Simulation summary

formula; symmetry; system; method; remark; volume [Å³/atom]; experiment
B1 lead telluride; -; -; MS2; -; 33.3; volume 33.73 Å³/atom (diffraction)
MgZnSi2N4; P21, monoclinic; uniaxial strain ∥ [100]: +0.8%; PBEsol; -; 10.5; -
GeO2; P41212; at 6 GPa; PBEsol; -; 11.0; GeO2 (P42/mnm) at ambient pressure: volume 9.23 Å³/atom (diffraction)
V3NbC3Si; Immm, orthorhombic; -; r2SCAN; -; 11.0; -
ordered PtGe0.5Si0.5; Pmn21, orthorhombic; -1% equibiaxial strain in (010); PBE; -; 16.0; -
RuCS; Pmn21, orthorhombic; -3.6% equibiaxial strain in (100); PET-MAD-S 1.6 (machine-learned potential); -; 11.2; -
V2Ir2O7; Fd-3m, cubic; -; PBE+U; -; 10.7; -
CoZnO2; P3m1, trigonal; ferromagnetically ordered; PBE+U; -; 12.4; -
Rb4AgFeF8; C2/m, monoclinic; -; SevenNet-l3i5 (machine-learned potential); not the ground state; 19.8; -
Sr2BiNbO6; I4/m, tetragonal; -; SevenNet-l3i5 (machine-learned potential); -; 15.3; -
Ti2Ni2GeSi; Pmn21, orthorhombic; -; MACE-MPA-0 (machine-learned potential); -; 13.7; -
ordered TiSi0.5Ge0.5; P-6m2, hexagonal; +1% equibiaxial strain in (11-20); LDA; -; 16.5; -
SnGeSi2O8; P1, triclinic; -; PBE; -; 18.4; -
YAlTaNbO8; P2, monoclinic; uniaxial strain ∥ [010]: +2%; SevenNet-0 (machine-learned potential); -; 12.0; -
ordered Sn0.5Ge0.5N; Ima2, orthorhombic; +3% equibiaxial strain in (010); PET-OMat-S (machine-learned potential); -; 15.0; -
W2MoO9; Cmmm, orthorhombic; external pressure of 5 GPa; PBE; -; 14.9; -
Nb2CN; Pmc21, orthorhombic; external pressure of 4.5 GPa; r2SCAN; -; 13.3; -
InGa6Sb7; Imm2, orthorhombic; uniaxial strain ∥ [010]: +1.5%; r2SCAN+D3(BJ); -; 29.5; -
matlockite (PbFCl); P4/nmm; at 6 GPa; PBEsol; -; 18.2; PbFCl (P4/nmm) at ambient pressure: volume 20.40 Å³/atom (diffraction)
TiTa2V5C4; P3m1; -4.5% biaxial strain in the (0001) plane; PBEsol; -; 10.9; -
Dy4Ni3Ge7P; Pmm2, orthorhombic; -; PBE; -; 18.4; -
MgV6Ge6; P6/mmm, hexagonal; -; PBE; -; 15.5; -
WMo2S6; Cm, monoclinic; +1.5% equibiaxial strain in (001); GFN1-xTB (tight binding); -; 17.8; -
Ti; P6/mmm; +2% biaxial strain in the (10-10) plane; r2SCAN; -; 17.5; unstrained Ti (P63/mmc): volume 17.66 Å³/atom (diffraction)